DFT results

Q: What does r2SCAN meta-GGA give for InOF in P21/c (remark: without LO-TO splitting)?
A: The top zone-centre optical mode is 648 cm⁻¹.

Task: estimate the HSE06 hybrid DFT result for NiPt2Zr in P4/mmm (remark: without LO-TO splitting).
Answer: top zone-centre optical mode 197 cm⁻¹

Q: What does optB88-vdW give for MgSrAsBr in P4/nmm (remark: without LO-TO splitting)?
A: The top zone-centre optical mode is 279 cm⁻¹.

Q: What does r2SCAN meta-GGA give for GaIn4PAs4 in Imm2 (uniaxial strain ∥ [010]: -2.4%) (remark: without LO-TO splitting)?
A: The top zone-centre optical mode is 325 cm⁻¹.

Task: estimate the DFT (PBEsol) result for α-PbO2-type titania (uniaxial strain ∥ [010]: +2.4%) (remark: without LO-TO splitting).
Answer: top zone-centre optical mode 802 cm⁻¹
Measurements on unstrained TiO2 (P42/mnm) find a highest zone-centre phonon of 828 cm⁻¹ (300 K, polarised Raman).

Q: What does PET-OMat-S (machine-learned potential) give for Ga2Fe2YC in P4/mmm (-1.5% biaxial strain parallel to (001)) (remark: without LO-TO splitting)?
A: The top zone-centre optical mode is 575 cm⁻¹.

Task: estimate the HSE12s result for Cu2Mg2Ba in I4/mmm (remark: without LO-TO splitting).
Answer: top zone-centre optical mode 217 cm⁻¹

Q: What does EAM (force field) give for L12 Ni3Au (remark: without LO-TO splitting)?
A: The top zone-centre optical mode is 249 cm⁻¹.